1. triclinic PdB$_{3}$ (P1): r²SCAN V/N 9.3 Å^3/atom
2. mcbirneyite (copper(II) orthovanadate): r2SCAN+U V/N 11.9 Å^3/atom [expt.: volume = 11.98 Å³/atom (diffraction)]
3. rhombohedral CaGaSb$_{2}$ (R$\bar{3}$m): r²SCAN V/N 27.4 Å^3/atom
4. rhombohedral Y$_{2}$Zn$_{2}$TaN$_{5}$ (R$\bar{3}$m): r²SCAN V/N 12.5 Å^3/atom
5. hexagonal Nb$_{7}$Ge$_{3}$ (P6$_{3}$/mmc): r²SCAN V/N 17.6 Å^3/atom
6. orthorhombic NiAuB (Pmmn): r²SCAN V/N 11.1 Å^3/atom
7. hexagonal Hf$_{2}$TaC$_{2}$N (P6$_{3}$/mmc): r²SCAN V/N 11.7 Å^3/atom
8. stannite-type Cu$_{2}$HgSiTe$_{4}$: r2SCAN+rVV10 V/N 27.6 Å^3/atom
9. monoclinic BaVC (P2/c): r²SCAN V/N 26.6 Å^3/atom
10. SrGa2GeSiO8 (P-1): r²SCAN V/N 14.5 Å^3/atom
11. Be2SiON2 (Cmc21): r²SCAN V/N 7.9 Å^3/atom
12. orthorhombic Rh$_{2}$OS$_{2}$ (Pbcn): r2SCAN+rVV10 V/N 13.6 Å^3/atom
13. tetragonal Fe$_{3}$Ge (I4/mmm): r²SCAN V/N 12.3 Å^3/atom [expt.: Fe3Ge (P63/mmc): volume = 12.21 Å³/atom (diffraction)]
14. rhombohedral MgInZrN$_{3}$ (R3m): r²SCAN V/N 13.7 Å^3/atom
15. tetragonal In$_{3}$AsS$_{6}$ (P4$_{1}$2$_{1}$2): r2SCAN+rVV10 V/N 23.7 Å^3/atom
16. tetragonal silicon disulfide (SiS$_{2}$) (P4$_{2}$/nmc): r²SCAN V/N 21.9 Å^3/atom [expt.: SiS2 (I-42d): volume = 21.34 Å³/atom (diffraction)]
17. hexagonal ScAuSi (P6$_{3}$/mmc): r²SCAN V/N 18.3 Å^3/atom [expt.: ScAuSi (P-6m2): volume = 17.42 Å³/atom (diffraction)]
18. orthorhombic YNiTiS$_{5}$ (Pbam): r2SCAN+rVV10 V/N 19.0 Å^3/atom
19. trigonal InGeSi (P$\bar{3}$m1): r²SCAN V/N 23.6 Å^3/atom
20. rhombohedral Sr$_{3}$NiO$_{4}$ (R$\bar{3}$c): r2SCAN+U V/N 15.5 Å^3/atom
21. ScVMoO7 (P-1): r2SCAN+rVV10 V/N 15.0 Å^3/atom
22. hexagonal KCuTe (P6$_{3}$/mmc): r2SCAN+rVV10 V/N 28.0 Å^3/atom [expt.: volume = 28.57 Å³/atom (diffraction)]
23. orthorhombic Be$_{15}$SiB$_{2}$C$_{6}$ (Imm2): r²SCAN V/N 7.2 Å^3/atom
24. LaAg5In2 (P4/mmm): r²SCAN V/N 21.5 Å^3/atom